First-principles data

| compound | space group | functional | ΔEf [eV per atom] | experimental value |
|---|---|---|---|---|
| orthorhombic perovskite barium plutonate | - | r2SCAN meta-GGA | -3.34 | formation enthalpy -1661 kJ/mol (a second-law value, by Knudsen-cell mass spectrometry) |
| orthorhombic InSbTe | No. 62 | r²SCAN+rVV10 | -0.30 | - |
| orthorhombic TaNb2Mo2 | No. 63 | r2SCAN meta-GGA | -0.13 | - |
| chalcopyrite zinc silicon phosphide | - | r²SCAN+rVV10 | -0.39 | formation enthalpy -123.9 kJ/mol |
| Ba6ZrO8 | Fm-3m | HSE06 hybrid DFT | -2.81 | - |
| pyrite-type lead(IV) oxide | No. 205 | r2SCAN meta-GGA | -0.93 | PbO2 (tetragonal, P42/mnm): formation enthalpy -276.6 kJ/mol (293 K) |
| hexagonal Gd2CCl | No. 194 | r2SCAN meta-GGA | -1.28 | - |
| MgCrV(PO4)2(OH)2 | P-1 | r²SCAN+U | -2.41 | - |
| orthorhombic ZrRhP | No. 62 | r2SCAN meta-GGA | -1.40 | - |
| kyawthuite (bismuth antimonate) | - | r²SCAN+rVV10 | -1.59 | - |
| cubic Li3NbS4 | No. 215 | HSE06 hybrid DFT | -1.27 | - |
| monoclinic Ge(TeO3)2 | No. 14 | HSE06 hybrid DFT | -1.21 | - |